Computed values

Formula	Symmetry	Case	Functional	Remark	Result	observed
LaAuZn2Ga	I-4m2	-	DFT-LDA	-	enthalpy of formation -0.51 eV atom⁻¹	-
ZnPt3V2	P4/mmm	-1.5% strain applied along the [001] axis	DFT-LDA	-	average DOS within approximately ±0.2 eV of the Fermi level 0.598 states/eV per atom; strain energy 2.801 meV/atom; stress along the uniaxial loading direction (positive for tension) -4.111 GPa	-
VSb4	C2/c	-	PET-OMat-S (machine-learned potential)	-	VRH shear modulus G 19.11 GPa; Young's modulus (Voigt–Reuss–Hill average) 48.89 GPa; Poisson's ratio νH in the Hill approximation 0.279; longitudinal sound velocity vl (polycrystalline) 3.088 km s⁻¹; S-wave velocity of the polycrystalline material 1.710 km s⁻¹; Debye temperature ΘD from the average sound velocity 188.3 K	-
ZrPd2Sn	Fm-3m	-	hybrid DFT (HSE06)	-	lowest optical-branch frequency at the BZ center (negative for an imaginary mode) 89.05 cm-1	-
ordered In0.5Ga0.5N	R3m	under 16 GPa pressure	PBE0-1/3	-	calculated energy gap 2.93 eV	In0.5Ga0.5N (alloy, wurtzite, P63mc): band gap 1.75 eV (film, 295 K, optical absorption)
TaV2TiC4	R3m	-	BLYP	-	average DOS within approximately ±0.2 eV of the Fermi level 0.456 states/eV per atom	-
InNaCs2H6	Fm-3m	-	r2SCAN+D3(BJ)	-	enthalpy of formation -0.24 eV atom⁻¹	-
HgZn5Te6	P3m1	-	PET-MAD-S 1.6+D3(BJ) (machine-learned potential)	-	bulk modulus B 48 GPa	-
ordered Mg0.6Zn0.4S	C2/m	-	DFT (r2SCAN)	without LO-TO splitting	highest Γ-point phonon frequency 320 cm-1	-
Sc2LaNS2	P-3m1	-	hybrid DFT (HSE06)	-	average DOS within approximately ±0.2 eV of the Fermi level 0.256 states/eV per atom; VRH shear modulus G 70.67 GPa; Young's modulus (Voigt–Reuss–Hill average) 176.6 GPa; elastic constant C11 192.6 GPa; elastic constant C12 78.78 GPa; elastic constant C13 77.05 GPa	-
CaPtGe	P63/mmc	-	GAM	doubtful: it relaxed to a cell whose proportions differ from the given one's by over 8%	volume 21.6 Å^3/atom	CaPtGe (Pnma): volume 19.59 Å³/atom (diffraction)
Sc2ZrTiCu8	I4/mmm	on the lattice of Sc2ZrTiAg8	PET-OMat-S (machine-learned potential)	without LO-TO splitting	highest Γ-point phonon frequency 168 cm-1	-